Calculated properties

ScPb2NbO6 (Amm2) by MACE-MPA-0 (machine-learned potential) -> Hill shear modulus 44.23 GPa, Young's modulus (Voigt–Reuss–Hill average) 114.5 GPa, ν (Hill average) 0.294, aggregate compressional wave velocity V_P 4.526 km s⁻¹, aggregate shear-wave velocity V_S 2.444 km s⁻¹, Debye temperature from elastic constants 332.8 K
B2NP (P-6m2) by GFN1-xTB (tight binding) (remark: doubtful: it relaxed to a cell whose proportions differ from the given one's by over 8%; without LO-TO splitting) -> ω_max(Γ) 1343 cm-1
TiYTa2O8 (C2) by DFT (PBE) -> magnetic moment per atom 0.08 μ_B/atom
cubic BAs (F-43m) by PBE+D3 -> volume 13.7 Å³/atom; vs observed: volume = 13.63 Å³/atom (diffraction)
AlGa2InO6 (Cm), -0.8% biaxial strain in the (001) plane by DFT (PBE) (remark: doubtful) -> harmonic mean of the directional hole effective masses 3.262 m_e
AuCu3-type In3Y (Pm-3m) by DFT-LDA -> density of electronic states g(E) within roughly 0.2 eV on either side of the Fermi level 0.467 states/eV per atom, Hill shear modulus 32.30 GPa, Young's modulus (Voigt–Reuss–Hill average) 84.12 GPa, single-crystal elastic constant C11 111.1 GPa, single-crystal elastic constant C12 50.78 GPa, single-crystal elastic constant C44 33.81 GPa
AlGa5N5P (P3m1), at 8 GPa by r2SCAN+D3(BJ) -> density of electronic states g(E) within roughly 0.4 eV on either side of the Fermi level 0.044 states/eV per atom
tetragonal perovskite barium titanate by rigid-ion Morse (force field) (remark: doubtful) -> volume 12.8 Å³/atom; vs observed: volume = 12.81 Å³/atom (298 K, diffraction)